DFT results

At the HSE06 level, CaYCu2Ge2 (space group P-3m1) shows a DOS within ~0.2 eV of E_F of 0.334 states/eV per atom.
At the HSE06 level, the Vac_Rh^{0} defect (site 2 of 4) in Rh4Cu2B3 (space group #38) (36-site supercell) shows a DOS within ~0.4 eV of E_F of 0.218 states/eV per atom.
According to HSE06, the (001) surface of W6Mo (space group I4/mmm) (11.0 Å film) has a calculated energy gap of 0.00 eV.
As measured, undoped Rb2TeI6 (P4/mnc) has an optical gap of 1.46 eV (300 K, diffuse reflectance). At the DD-RSH-CAM level, the Vac_I^{0} defect (3-fold site) in vacancy-ordered double perovskite Rb2TeI6 (space group #128) (36-site supercell) shows a calculated largest gap near E_F of 2.067 eV, a calculated electronic gap between occupied and empty levels of 2.067 eV, a net spin magnetisation per cell of 1 μB and a max. atomic spin moment m_s of 0.446 μB.